Relaxed structures from a DFT study of B on Se's site in Sb2Se3 (Pnma)

They can include metastable forms and reference structures, such as a clean host or a free molecule. Learned potentials proposed many of the starting structures, and made any amorphous part.

A periodic cell (BSb48Se71, charge +3), relaxed in r2SCAN+rVV10:
120
Lattice="0 11.9659 11.609 0 11.9659 -11.609 -12.0115 0 11.609" pbc="T T T"
Se -0.69 10.98 -7.383
Se -0.709 14.94 -7.402
Sb -1.723 8.981 -5.351
Sb -1.47 12.962 -5.203
Sb -6.292 11.015 -3.844
Se -2.533 11.013 -3.557
Se -2.547 14.907 -3.555
Se -2.506 7.011 -3.532
Se -8.495 11.048 -2.287
Sb -0.376 3.001 -1.986
Sb -0.331 7.002 -1.996
Sb -0.423 11.023 -1.986
Sb -0.433 14.877 -1.995
Sb -0.333 18.903 -1.996
Se -5.348 9.047 -1.474
Se -5.352 16.896 -1.477
Se -5.332 12.963 -1.413
Se -1.512 5.02 -0.603
Se -1.476 8.992 -0.589
Se -1.601 12.95 -0.558
Se -1.485 16.918 -0.595
Se -1.511 20.892 -0.605
Sb -7.784 9.082 -0.531
Sb -7.743 12.971 -0.395
Sb -4.254 10.967 0.416
Sb -4.264 14.981 0.407
Sb -4.191 6.993 0.502
Sb -4.19 18.955 0.514
Se -10.482 10.943 0.584
Se -6.696 6.967 1.403
Se -6.615 10.978 1.558
Se -6.618 14.96 1.558
Sb -11.677 12.959 1.923
Se -3.512 4.993 2.267
Se -3.525 8.901 2.28
Se -3.434 12.973 2.278
Se -3.53 17.035 2.275
Se -3.506 20.954 2.266
Se -9.461 12.956 3.449
Se -9.461 9.01 3.588
Sb -5.662 12.962 3.581
Se -9.466 16.889 3.605
Sb -5.654 4.963 3.938
Sb -5.679 8.942 3.938
Sb -5.684 17.007 3.943
Sb -5.651 20.981 3.94
Se -0.647 6.955 4.335
Se -0.66 10.957 4.335
Se -0.661 14.958 4.328
Se -0.642 18.959 4.335
Se -4.396 2.983 5.174
Se -4.436 6.937 5.241
Se -4.542 10.936 5.184
Sb -10.333 10.981 5.213
Sb -10.366 14.913 5.226
Se -4.549 15.007 5.19
Se -4.433 19.002 5.241
Se -4.387 22.958 5.173
Sb -10.303 6.974 5.427
Sb -10.307 18.934 5.425
Sb -1.743 8.972 6.248
Sb -1.736 4.978 6.265
Sb -1.748 12.959 6.253
Sb -1.748 16.953 6.25
Se -7.511 0.999 6.389
Se -7.516 4.915 6.441
Se -7.504 21.013 6.438
Se -7.512 8.843 6.473
Se -7.562 12.975 6.526
Se -7.507 17.099 6.468
Se -11.376 4.991 7.314
Se -11.362 9.026 7.309
Se -11.37 16.887 7.312
Sb -6.294 2.947 7.765
Sb -6.284 6.868 7.805
Sb -6.275 10.754 7.825
Sb -6.274 15.164 7.792
Sb -6.276 19.061 7.818
Se -2.51 6.943 8.077
Se -2.554 10.947 8.063
Se -2.553 14.971 8.065
B -8.425 12.972 8.287
Se -8.646 11.235 9.147
Se -8.643 14.703 9.149
Se -8.507 2.919 9.318
Se -8.513 6.872 9.347
Se -8.517 19.053 9.341
Sb -0.374 10.941 9.62
Se -5.422 8.999 9.992
Se -5.414 16.937 10.005
Se -5.36 12.969 10.173
Se -1.54 12.955 10.984
Sb -7.784 4.868 11.087
Sb -7.696 8.709 11.252
Sb -7.687 17.214 11.256
Sb -7.598 12.968 11.512
Sb -4.212 11.011 12.043
Sb -4.209 14.94 12.04
Se -10.485 3.007 12.203
Se -10.449 10.974 12.23
Se -10.453 14.939 12.228
Se -10.405 6.985 12.276
Se -10.416 18.932 12.263
Se -6.697 7.003 13.008
Se -6.629 10.956 13.103
Se -6.628 14.986 13.1
Sb -11.651 4.977 13.594
Sb -11.61 8.988 13.597
Sb -11.632 12.959 13.579
Sb -11.618 16.929 13.592
Sb -11.652 20.941 13.576
Se -3.468 12.97 13.831
Se -9.473 8.967 15.215
Se -9.48 12.957 15.171
Se -9.479 16.948 15.209
Sb -5.633 12.969 15.486
Sb -10.282 10.966 16.978
Sb -10.283 14.945 16.97
Se -11.374 8.958 18.928
Se -11.403 12.959 18.942

A periodic cell (BSb48Se71, charge +5), relaxed in r2SCAN+rVV10:
120
Lattice="0 11.9659 11.609 0 11.9659 -11.609 -12.0115 0 11.609" pbc="T T T"
Se -0.707 11.078 -7.239
Se -0.708 14.86 -7.24
Sb -2.227 12.962 -5.606
Sb -1.738 9.033 -5.34
Sb -6.34 11.016 -3.84
Se -2.378 11.115 -3.623
Se -2.374 14.812 -3.621
Se -2.534 7.015 -3.543
Se -8.539 11.043 -2.295
Sb -0.341 7.019 -2.061
Sb -0.34 18.904 -2.076
Sb -0.398 3.002 -2.009
Sb -0.253 11.036 -1.784
Sb -0.255 14.889 -1.774
Se -5.376 9.036 -1.488
Se -5.369 16.899 -1.472
Se -5.348 12.967 -1.433
Se -1.536 9.062 -0.693
Se -1.536 16.869 -0.692
Se -1.524 5.041 -0.623
Se -1.519 20.897 -0.622
Sb -7.81 9.09 -0.549
Se -1.593 12.959 -0.534
Sb -7.746 12.965 -0.401
Sb -4.284 10.949 0.408
Sb -4.285 14.993 0.408
Sb -4.219 7.004 0.495
Sb -4.213 18.944 0.509
Se -10.498 10.978 0.557
Se -6.708 6.958 1.409
Se -6.635 10.987 1.556
Se -6.635 14.945 1.56
Sb -11.703 12.973 1.861
Se -3.524 5.001 2.242
Se -3.535 8.913 2.272
Se -3.462 12.962 2.269
Se -3.536 17.02 2.275
Se -3.515 20.949 2.25
Se -9.472 12.967 3.418
Se -9.534 9.068 3.575
Sb -5.688 12.967 3.564
Se -9.527 16.87 3.572
Sb -5.663 5.017 3.871
Sb -5.699 8.943 3.929
Sb -5.704 16.99 3.93
Sb -5.662 20.925 3.875
Se -0.659 6.956 4.309
Se -0.672 10.962 4.309
Se -0.672 14.964 4.305
Se -0.66 18.971 4.307
Se -4.501 2.976 5.158
Se -4.454 6.949 5.23
Se -4.56 10.923 5.191
Sb -10.264 10.984 5.208
Sb -10.258 14.938 5.189
Se -4.563 15.006 5.191
Se -4.461 18.985 5.231
Se -4.498 22.97 5.156
Sb -10.34 6.995 5.445
Sb -10.346 18.935 5.457
Sb -1.772 8.943 6.238
Sb -1.776 16.987 6.233
Sb -1.736 4.929 6.276
Sb -1.779 12.965 6.272
Se -7.559 1.002 6.398
Se -7.546 4.921 6.42
Se -7.538 21.011 6.421
Se -7.529 8.843 6.457
Se -7.535 12.958 6.524
Se -7.527 17.084 6.451
Se -11.396 5.012 7.301
Se -11.354 9.002 7.286
Se -11.356 16.933 7.303
Sb -6.342 2.948 7.766
Sb -6.316 6.856 7.787
Sb -6.247 10.748 7.765
Sb -6.25 15.169 7.755
Sb -6.313 19.065 7.789
Se -2.579 14.99 8.05
Se -2.539 6.951 8.07
Se -2.573 10.94 8.052
B -8.402 12.96 8.288
Se -8.629 11.229 9.145
Se -8.634 14.692 9.137
Se -8.543 2.925 9.315
Se -8.537 19.048 9.346
Se -8.531 6.884 9.355
Sb -0.394 10.957 9.603
Se -5.416 8.987 10.018
Se -5.426 16.944 10.015
Se -5.372 12.968 10.171
Se -1.563 12.965 10.976
Sb -7.808 4.869 11.064
Sb -7.688 8.729 11.257
Sb -7.697 17.202 11.251
Sb -7.63 12.964 11.476
Sb -4.236 11.009 12.012
Sb -4.239 14.934 12.009
Se -10.505 2.997 12.157
Se -10.47 6.954 12.298
Se -10.512 10.964 12.253
Se -10.511 14.967 12.256
Se -10.474 18.977 12.294
Se -6.702 7.01 13.028
Se -6.647 10.956 13.095
Se -6.65 14.981 13.09
Sb -11.732 4.972 13.492
Sb -11.735 20.966 13.478
Sb -11.694 12.968 13.636
Sb -11.676 8.962 13.687
Sb -11.679 16.977 13.692
Se -3.526 12.974 13.831
Se -9.5 8.981 15.183
Se -9.493 12.964 15.153
Se -9.502 16.946 15.184
Sb -5.737 12.973 15.406
Sb -10.29 10.974 16.947
Sb -10.297 14.955 16.961
Se -11.393 8.952 18.918
Se -11.42 12.97 18.928

A periodic cell (BSb48Se71, charge +4, atomic moments summing to 0.5 μB), relaxed in r2SCAN+rVV10:
120
Lattice="0 11.9659 11.609 0 11.9659 -11.609 -12.0115 0 11.609" pbc="T T T"
Se -0.687 11.027 -7.314
Se -0.683 14.892 -7.325
Sb -1.703 9.009 -5.364
Sb -1.154 12.96 -5.056
Sb -6.282 11.008 -3.834
Se -2.457 11.079 -3.584
Se -2.462 14.843 -3.583
Se -2.513 7.026 -3.535
Se -8.493 11.038 -2.287
Sb -0.374 3.003 -1.995
Sb -0.329 7.016 -2.037
Sb -0.328 18.898 -2.044
Sb -0.36 11.01 -1.872
Sb -0.364 14.904 -1.875
Se -5.335 9.032 -1.464
Se -5.336 16.882 -1.465
Se -5.312 12.957 -1.393
Se -1.504 5.04 -0.61
Se -1.51 9.016 -0.617
Se -1.509 16.9 -0.618
Se -1.502 20.879 -0.611
Sb -7.773 9.074 -0.536
Se -1.586 12.958 -0.519
Sb -7.726 12.955 -0.397
Sb -4.253 10.946 0.43
Sb -4.255 14.982 0.438
Sb -4.197 6.971 0.522
Sb -4.204 18.953 0.524
Se -10.483 10.947 0.568
Se -6.697 6.94 1.41
Se -6.599 10.975 1.588
Se -6.61 14.944 1.581
Sb -11.684 12.962 1.88
Se -3.504 4.967 2.262
Se -3.513 8.879 2.29
Se -3.438 12.96 2.294
Se -3.521 17.046 2.291
Se -3.508 20.953 2.266
Se -9.447 12.959 3.405
Se -9.487 9.013 3.564
Sb -5.672 12.961 3.576
Se -9.481 16.901 3.562
Sb -5.635 4.943 3.936
Sb -5.673 8.914 3.941
Sb -5.64 20.985 3.944
Sb -5.681 17.011 3.953
Se -0.649 6.946 4.343
Se -0.662 10.958 4.348
Se -0.663 14.961 4.341
Se -0.654 18.976 4.339
Se -4.4 2.964 5.189
Se -4.55 10.903 5.197
Sb -10.266 10.965 5.17
Sb -10.265 14.949 5.166
Se -4.552 15.021 5.207
Se -4.396 22.96 5.186
Se -4.43 6.91 5.254
Se -4.428 19.009 5.252
Sb -10.322 6.983 5.455
Sb -10.319 18.937 5.456
Sb -1.707 4.946 6.251
Sb -1.758 8.952 6.252
Sb -1.764 12.957 6.277
Sb -1.761 16.97 6.252
Se -7.506 0.988 6.399
Se -7.509 4.895 6.439
Se -7.505 21.02 6.438
Se -7.512 8.816 6.468
Se -7.549 12.956 6.522
Se -7.506 17.098 6.467
Se -11.384 5.009 7.325
Se -11.338 9.031 7.305
Se -11.342 16.889 7.309
Sb -6.284 2.935 7.767
Sb -6.28 6.848 7.808
Sb -6.268 10.741 7.794
Sb -6.264 15.159 7.783
Sb -6.277 19.063 7.809
Se -2.519 6.924 8.074
Se -2.559 10.933 8.072
Se -2.559 14.986 8.073
B -8.418 12.958 8.281
Se -8.646 11.224 9.14
Se -8.647 14.691 9.136
Se -8.49 2.907 9.326
Se -8.514 6.859 9.35
Se -8.509 19.053 9.351
Sb -0.372 10.944 9.615
Se -5.414 8.986 9.996
Se -5.408 16.934 9.997
Se -5.366 12.96 10.165
Se -1.539 12.957 10.98
Sb -7.771 4.87 11.076
Sb -7.681 8.711 11.249
Sb -7.671 17.188 11.253
Sb -7.608 12.958 11.494
Sb -4.219 11.005 12.037
Sb -4.215 14.916 12.028
Se -10.482 3.008 12.184
Se -10.427 6.984 12.287
Se -10.471 10.97 12.257
Se -10.474 14.952 12.255
Se -10.427 18.937 12.283
Se -6.702 7.009 13.026
Se -6.636 10.949 13.095
Se -6.634 14.974 13.09
Sb -11.686 4.985 13.529
Sb -11.687 20.939 13.515
Sb -11.627 8.982 13.645
Sb -11.652 12.964 13.62
Sb -11.629 16.943 13.646
Se -3.475 12.96 13.829
Se -9.477 8.975 15.218
Se -9.474 12.961 15.182
Se -9.478 16.949 15.216
Sb -5.644 12.963 15.488
Sb -10.277 10.973 16.978
Sb -10.282 14.956 16.98
Se -11.381 8.942 18.935
Se -11.413 12.962 18.956

A periodic cell (BSb24Se35, charge -3), relaxed in r2SCAN+rVV10 with forces of up to 0.19 eV/Å left:
60
Lattice="0 0 -11.609 0 -11.9659 0 -12.0115 0 0" pbc="T T T"
Se -10.726 -8.957 -11.338
Sb -4.205 -4.984 -11.061
Sb -4.298 -8.918 -11.022
Se -10.565 -5.117 -11.01
Se -10.572 -0.944 -11.035
Sb -4.214 -0.9 -11.03
Sb -11.948 -10.931 -10.017
Se -6.691 -8.932 -10
Sb -11.994 -7.049 -10.038
Se -6.674 -4.964 -10.005
Se -6.674 -0.966 -9.98
Sb -11.59 -2.994 -9.377
Se -3.585 -10.915 -9.189
Se -3.577 -6.95 -9.19
Se -3.481 -2.97 -9.21
Se -9.355 -10.922 -8.463
Se -9.621 -6.878 -8.156
Se -9.402 -3.016 -8.099
Sb -5.723 -2.964 -7.753
Sb -5.805 -10.89 -7.635
Sb -5.799 -6.925 -7.621
Se -0.728 -0.96 -7.442
Se -0.621 -4.922 -7.301
Se -0.663 -9.246 -7.097
Sb -9.193 -8.983 -6.671
Se -4.596 -0.956 -6.354
Sb -10.456 -0.225 -6.404
Se -4.55 -8.889 -6.318
Se -4.567 -4.926 -6.331
Sb -10.248 -4.981 -6.223
B -11.159 -9.94 -5.986
Sb -1.561 -7.164 -5.481
Sb -2.051 -11.137 -5.282
Sb -1.719 -3.095 -5.329
Se -7.547 -11.017 -5.013
Se -7.508 -6.95 -4.983
Se -7.619 -3.017 -5.036
Se -11.277 -6.869 -4.384
Se -11.419 -2.914 -4.266
Sb -11.723 -10.282 -3.784
Sb -6.331 -8.981 -3.655
Sb -6.321 -4.919 -3.677
Sb -6.374 -1.078 -3.702
Se -2.572 -5.034 -3.582
Se -2.046 -9.026 -3.506
Se -2.724 -1.086 -3.441
Se -8.516 -8.955 -2.154
Se -8.521 -4.953 -2.127
Se -8.545 -0.993 -2.124
Sb -0.453 -4.987 -1.992
Sb -0.561 -1.015 -1.895
Se -5.381 -10.956 -1.351
Se -5.392 -6.944 -1.361
Se -5.393 -2.957 -1.327
Se -1.609 -3.033 -0.558
Se -1.749 -11.129 -0.467
Se -1.73 -6.786 -0.539
Sb -7.799 -10.993 -0.327
Sb -7.816 -6.919 -0.31
Sb -7.748 -2.989 -0.242

A periodic cell (BSb24Se35, charge -3), relaxed in r2SCAN+rVV10 with forces of up to 0.20 eV/Å left:
60
Lattice="0 0 -11.609 0 -11.9659 0 -12.0115 0 0" pbc="T T T"
Sb -4.225 -8.848 -11.19
Sb -4.095 -4.773 -11.234
Sb -4.255 -0.875 -11.207
Se -10.512 -5.067 -11.057
Se -10.437 -9.079 -10.975
Se -10.451 -1.013 -10.952
Se -6.629 -4.961 -10.179
Se -6.623 -8.928 -10.116
Se -6.641 -0.939 -10.131
Sb -11.57 -3.019 -9.584
Sb -11.557 -11.035 -9.511
Sb -11.508 -7.058 -9.529
Se -3.466 -10.906 -9.362
Se -3.47 -6.915 -9.354
Se -3.545 -2.925 -9.337
Se -9.45 -3.055 -8.051
Se -9.432 -7.043 -8.008
Sb -5.689 -6.91 -7.865
Se -9.561 -10.979 -7.829
Sb -5.668 -10.89 -7.831
Sb -5.758 -2.938 -7.805
Se -0.621 -5.044 -7.332
Se -0.711 -1.052 -7.294
Se -0.614 -8.975 -7.151
Se -4.546 -8.882 -6.461
Se -4.542 -4.914 -6.459
Se -4.546 -0.965 -6.472
Sb -10.183 -5.014 -6.429
Sb -10.566 -0.742 -5.825
Sb -1.825 -10.964 -5.474
Sb -10.562 -9.34 -5.53
Sb -1.775 -6.98 -5.375
Sb -1.81 -3.017 -5.291
Se -7.555 -10.996 -5.188
Se -7.596 -6.966 -5.144
Se -7.615 -3.003 -5.146
B -11.768 -11.102 -4.53
Se -11.449 -3.043 -4.279
Se -11.463 -6.988 -4.237
Sb -6.368 -4.987 -3.851
Sb -6.405 -8.951 -3.795
Sb -6.395 -0.999 -3.845
Se -2.581 -8.972 -3.598
Se -2.533 -1.029 -3.552
Se -2.613 -4.991 -3.538
Sb -0.126 -0.437 -2.604
Se -8.583 -8.96 -2.258
Se -8.548 -0.973 -2.25
Se -8.522 -4.954 -2.228
Sb -0.441 -8.938 -2.042
Sb -0.504 -4.901 -1.818
Se -5.38 -10.926 -1.5
Se -5.381 -6.975 -1.541
Se -5.361 -2.938 -1.473
Se -1.497 -10.928 -0.717
Se -1.597 -6.989 -0.587
Sb -7.794 -10.946 -0.465
Se -1.68 -3.084 -0.451
Sb -7.73 -6.907 -0.396
Sb -7.747 -3.017 -0.376

A periodic cell (BSb48Se71, charge -3), relaxed in r2SCAN+rVV10:
120
Lattice="0 11.9659 11.609 0 11.9659 -11.609 -12.0115 0 11.609" pbc="T T T"
Se -0.639 10.895 -7.299
Se -0.548 14.978 -7.12
Sb -1.776 12.981 -5.429
Sb -1.744 8.957 -5.278
Sb -6.348 10.968 -3.844
Se -2.559 14.963 -3.584
Se -2.546 6.931 -3.513
Se -2.462 10.931 -3.522
Sb -0.034 11.522 -2.617
Se -8.496 10.968 -2.234
Sb -0.374 2.94 -1.97
Sb -0.412 15.023 -1.996
Sb -0.397 18.99 -1.953
Sb -0.408 6.944 -1.843
Se -5.329 12.979 -1.469
Se -5.354 16.946 -1.482
Se -5.329 9 -1.446
Se -1.472 12.99 -0.73
Se -1.541 4.861 -0.576
Se -1.579 17 -0.611
Se -1.547 20.987 -0.583
Se -1.572 8.784 -0.481
Sb -7.721 8.968 -0.377
Sb -7.744 12.96 -0.447
Sb -4.159 7.089 0.431
Sb -4.231 11.023 0.416
Sb -4.234 14.986 0.436
Sb -4.25 18.975 0.443
Se -10.427 11.004 0.69
Se -6.627 6.996 1.479
Se -6.611 10.996 1.494
Se -6.624 14.971 1.497
Sb -11.515 12.962 2.181
Se -3.461 4.997 2.277
Se -3.502 8.991 2.271
Se -3.46 12.99 2.26
Se -3.484 16.985 2.267
Se -3.505 20.956 2.265
Se -9.394 8.945 3.579
Se -9.363 16.944 3.598
Sb -5.663 5.015 3.785
Sb -5.693 8.989 3.818
Se -9.491 12.999 3.816
Sb -5.643 12.99 3.822
Sb -5.658 16.967 3.831
Sb -5.689 20.962 3.843
Se -0.613 6.949 4.297
Se -0.66 10.947 4.274
Se -0.638 14.935 4.313
Se -0.6 18.915 4.29
Se -4.501 3.033 5.157
Se -4.494 7.003 5.172
Se -4.479 10.97 5.164
Se -4.46 14.981 5.179
Sb -10.175 18.895 5.21
Se -4.472 18.969 5.177
Se -4.484 22.934 5.17
Sb -10.205 7.073 5.284
Sb -10.497 11.242 5.781
Sb -10.499 14.594 6.129
Sb -1.749 4.98 6.23
Sb -1.728 12.941 6.201
Sb -1.719 8.95 6.26
Sb -1.706 16.935 6.278
Se -7.545 0.986 6.426
Se -7.556 4.981 6.444
Se -7.549 8.964 6.459
Se -7.51 12.955 6.456
Se -7.532 16.969 6.472
Se -7.538 20.936 6.452
B -11.701 12.835 7.09
Se -11.352 4.94 7.305
Se -11.368 8.905 7.351
Se -11.426 17.003 7.384
Sb -6.35 2.994 7.76
Sb -6.347 6.983 7.781
Sb -6.343 10.964 7.806
Sb -6.345 14.97 7.846
Sb -6.317 18.931 7.789
Se -2.535 10.968 8.038
Se -2.52 14.92 8.041
Se -2.561 7.019 8.07
Se -8.51 2.982 9.356
Se -8.517 6.974 9.364
Se -8.52 10.972 9.354
Se -8.531 14.966 9.361
Se -8.483 18.97 9.381
Sb -0.383 10.964 9.619
Se -5.365 8.981 10.132
Se -5.372 12.977 10.116
Se -5.35 16.948 10.101
Se -1.55 12.938 11
Sb -7.737 4.972 11.188
Sb -7.754 8.946 11.178
Sb -7.753 12.972 11.172
Sb -7.721 17.004 11.193
Sb -4.246 10.995 12.071
Sb -4.232 15.016 12.067
Se -10.46 6.959 12.192
Se -10.454 10.93 12.211
Se -10.442 14.934 12.207
Se -10.488 18.899 12.184
Se -10.389 2.938 12.294
Se -6.65 6.973 13.084
Se -6.641 10.986 13.104
Se -6.63 14.973 13.108
Sb -11.754 8.951 13.414
Sb -11.622 12.927 13.516
Sb -11.612 16.95 13.592
Sb -11.48 4.95 13.712
Sb -11.526 20.964 13.724
Se -3.464 12.979 13.872
Se -9.497 8.943 15.108
Se -9.495 12.95 15.153
Se -9.459 16.921 15.154
Sb -5.648 12.983 15.404
Sb -10.28 10.913 16.894
Sb -10.284 14.975 16.997
Se -11.381 8.981 18.928
Se -11.375 12.934 18.871

A periodic cell (BSb24Se35, charge -3), relaxed in r2SCAN+rVV10 with forces of up to 0.21 eV/Å left:
60
Lattice="0 0 -11.609 0 -11.9659 0 -12.0115 0 0" pbc="T T T"
Se -10.466 -0.935 -11.25
Se -10.447 -5.046 -11.168
Sb -4.286 -8.921 -11.07
Sb -4.256 -4.892 -11.147
Se -10.51 -8.909 -10.958
Sb -4.248 -0.943 -11.028
Sb -0.193 -2.526 -10.156
Se -6.691 -4.947 -10.131
Se -6.677 -0.95 -10.052
Sb -0.261 -11.488 -9.979
Se -6.713 -8.919 -10.036
Sb -11.547 -6.895 -9.675
Se -3.518 -6.903 -9.298
Se -3.573 -2.96 -9.276
Se -3.584 -10.899 -9.245
Se -9.434 -3.191 -8.191
Se -9.517 -11.143 -8.093
Se -9.46 -7.043 -8.067
Sb -5.807 -10.867 -7.673
Sb -5.721 -6.846 -7.73
Sb -5.791 -2.936 -7.642
Se -0.79 -8.959 -7.289
Se -0.587 -4.899 -7.144
Se -0.422 -0.849 -6.825
Sb -9.84 -1.285 -6.54
Se -4.565 -8.825 -6.413
Sb -10.127 -5.18 -6.352
Se -4.451 -4.884 -6.398
Se -4.504 -0.934 -6.437
Sb -10.6 -9.753 -6.072
Sb -1.602 -6.921 -5.36
B -11.959 -11.494 -5.313
Sb -2.11 -10.701 -5.316
Sb -1.735 -2.979 -5.25
Se -7.511 -10.969 -5.09
Se -7.501 -6.955 -5.079
Se -7.443 -3 -5.073
Se -11.31 -6.998 -4.247
Se -11.337 -2.94 -4.121
Sb -6.287 -0.978 -3.764
Sb -6.322 -8.945 -3.693
Sb -6.238 -5.046 -3.675
Se -2.497 -4.951 -3.478
Se -2.389 -0.938 -3.457
Se -2.436 -8.927 -3.439
Sb -11.813 -0.482 -3.224
Se -8.562 -8.954 -2.232
Se -8.485 -4.928 -2.233
Se -8.468 -0.959 -2.236
Sb -0.276 -4.988 -1.881
Sb -0.205 -8.988 -1.646
Se -5.421 -6.949 -1.484
Se -5.375 -10.906 -1.42
Se -5.375 -2.926 -1.411
Se -1.613 -2.994 -0.677
Se -1.526 -6.991 -0.595
Se -1.684 -10.838 -0.531
Sb -7.767 -10.919 -0.384
Sb -7.899 -6.926 -0.376
Sb -7.775 -3.003 -0.345

A periodic cell (BSb24Se35, charge -1), relaxed in r2SCAN+rVV10 with forces of up to 0.11 eV/Å left:
60
Lattice="0 0 -11.609 0 -11.9659 0 -12.0115 0 0" pbc="T T T"
Sb -4.186 -4.894 -11.17
Se -10.57 -1.008 -11.23
Sb -4.189 -9.003 -11.082
Se -10.473 -4.905 -11.074
Sb -4.296 -0.973 -11.107
Se -10.515 -9.027 -10.871
Se -6.66 -8.947 -10.053
Se -6.634 -4.975 -10.149
Sb -11.872 -2.977 -10.084
Se -6.674 -0.983 -10.063
Sb -11.831 -11.088 -9.826
Se -3.527 -10.944 -9.268
Sb -11.686 -7.113 -9.327
Se -3.436 -6.935 -9.315
Se -3.509 -2.978 -9.319
Se -9.486 -3.207 -8.175
Se -9.5 -11.146 -8.146
Se -9.429 -7.034 -8.046
Sb -5.637 -6.889 -7.799
Sb -5.725 -10.901 -7.725
Sb -5.71 -2.967 -7.696
Se -0.702 -8.952 -7.538
Se -0.6 -4.928 -7.134
Se -0.452 -0.805 -6.906
Sb -9.893 -1.304 -6.535
Se -4.54 -8.87 -6.415
Se -4.438 -4.914 -6.399
Se -4.48 -0.974 -6.429
Sb -10.141 -5.257 -6.268
Sb -10.615 -9.72 -6.12
B -0.025 -11.427 -5.383
Sb -1.658 -6.867 -5.331
Sb -1.699 -2.949 -5.256
Se -7.568 -10.999 -5.128
Sb -2.26 -10.842 -5.146
Se -7.546 -6.971 -5.128
Se -7.47 -3.019 -5.13
Se -11.325 -7.118 -4.331
Se -11.285 -2.896 -4.148
Sb -6.408 -8.989 -3.762
Sb -6.335 -1.007 -3.786
Sb -6.303 -5.053 -3.738
Se -2.456 -4.963 -3.519
Se -2.495 -8.947 -3.396
Se -2.356 -0.941 -3.369
Sb -11.74 -0.417 -3.31
Se -8.574 -8.983 -2.207
Se -8.508 -4.973 -2.227
Se -8.496 -0.994 -2.242
Sb -0.228 -5.013 -1.861
Sb -0.327 -9.049 -1.744
Se -5.369 -6.985 -1.517
Se -5.371 -10.934 -1.44
Se -5.344 -2.961 -1.448
Se -1.475 -6.989 -0.61
Se -1.567 -3.171 -0.595
Sb -7.754 -10.966 -0.391
Se -1.659 -10.76 -0.371
Sb -7.695 -6.984 -0.369
Sb -7.769 -3.061 -0.392

A periodic cell (BSb48Se71, charge -1), relaxed in r2SCAN+rVV10:
120
Lattice="0 11.9659 11.609 0 11.9659 -11.609 -12.0115 0 11.609" pbc="T T T"
Se -0.717 14.946 -7.547
Se -0.481 11.116 -6.905
B -0.065 12.468 -5.359
Sb -1.76 8.903 -5.23
Sb -2.311 13.016 -5.122
Sb -6.348 10.924 -3.867
Se -2.519 6.928 -3.525
Se -2.598 14.962 -3.41
Se -2.403 10.968 -3.344
Se -8.489 10.937 -2.283
Sb -0.265 18.847 -2.235
Sb -0.409 2.957 -1.979
Sb -0.328 6.894 -1.764
Sb -0.42 14.861 -1.811
Se -5.395 16.907 -1.559
Se -5.319 8.966 -1.482
Se -5.333 12.941 -1.491
Se -1.482 16.972 -0.658
Se -1.475 20.922 -0.702
Se -1.593 4.857 -0.576
Se -1.586 8.795 -0.586
Sb -7.718 8.93 -0.451
Sb -7.726 12.938 -0.459
Se -1.652 13.126 -0.384
Sb -4.192 7.017 0.421
Sb -4.259 10.941 0.415
Sb -4.267 18.926 0.388
Se -10.424 10.944 0.511
Sb -4.187 14.866 0.453
Se -6.635 6.969 1.446
Se -6.634 10.94 1.483
Se -6.652 14.936 1.486
Sb -11.747 12.887 1.867
Se -3.466 16.951 2.236
Se -3.523 20.897 2.206
Se -3.506 4.957 2.253
Se -3.495 8.947 2.256
Se -3.534 12.946 2.289
Se -9.456 8.827 3.356
Se -9.537 12.834 3.529
Se -9.413 16.946 3.531
Sb -5.697 5.002 3.779
Sb -5.674 8.945 3.821
Sb -5.724 12.972 3.806
Sb -5.642 16.929 3.784
Sb -5.716 20.909 3.811
Se -0.666 6.932 4.35
Se -0.703 10.923 4.308
Se -0.667 14.95 4.261
Se -0.642 19.028 4.378
Se -4.54 3.011 5.132
Sb -9.943 10.67 5.12
Se -4.513 10.967 5.149
Se -4.475 18.945 5.149
Se -4.467 22.862 5.114
Se -4.477 6.949 5.164
Se -4.509 14.943 5.172
Sb -10.186 18.84 5.213
Sb -10.238 6.774 5.292
Sb -10.693 14.22 5.564
Sb -1.718 5.05 6.172
Sb -1.746 9.014 6.213
Sb -1.744 12.946 6.155
Sb -1.743 16.95 6.235
Se -7.546 0.933 6.387
Se -7.563 4.947 6.434
Se -7.515 8.926 6.421
Se -7.605 12.947 6.442
Se -7.567 16.947 6.412
Se -7.525 20.906 6.389
Se -11.334 4.959 7.201
Se -11.423 16.879 7.329
Se -11.347 9.009 7.488
Sb -6.322 18.888 7.715
Sb -6.387 2.943 7.761
Sb -6.352 6.91 7.838
Sb -6.379 10.945 7.763
Sb -6.409 14.935 7.799
Se -2.538 6.949 8.023
Se -2.549 10.993 8.022
Se -2.523 14.952 8.012
Sb -11.801 11.49 8.334
Se -8.549 2.924 9.34
Se -8.546 6.934 9.34
Se -8.541 10.93 9.326
Se -8.492 18.94 9.329
Se -8.575 14.946 9.351
Sb -0.338 10.915 9.509
Se -5.395 8.942 10.078
Se -5.401 12.947 10.092
Se -5.36 16.918 10.085
Se -1.549 12.941 10.968
Sb -7.791 8.891 11.15
Sb -7.724 16.956 11.144
Sb -7.737 4.919 11.168
Sb -7.773 12.93 11.151
Sb -4.285 10.945 12.047
Se -10.491 7.034 12.126
Se -10.574 10.98 12.08
Sb -4.275 14.956 12.052
Se -10.468 18.916 12.191
Se -10.497 2.905 12.306
Se -10.498 14.957 12.263
Se -6.656 6.921 13.031
Se -6.675 10.94 13.077
Se -6.673 14.928 13.094
Sb -11.846 8.971 13.224
Sb -11.709 20.932 13.306
Sb -11.801 12.908 13.422
Sb -11.719 16.94 13.577
Sb -11.639 4.86 13.823
Se -3.495 12.923 13.845
Se -9.558 8.892 15.056
Se -9.514 12.882 15.084
Se -9.51 16.894 15.116
Sb -5.678 12.94 15.403
Sb -10.237 10.869 16.765
Sb -10.308 14.784 16.957
Se -11.385 12.954 18.836
Se -11.421 8.974 18.949
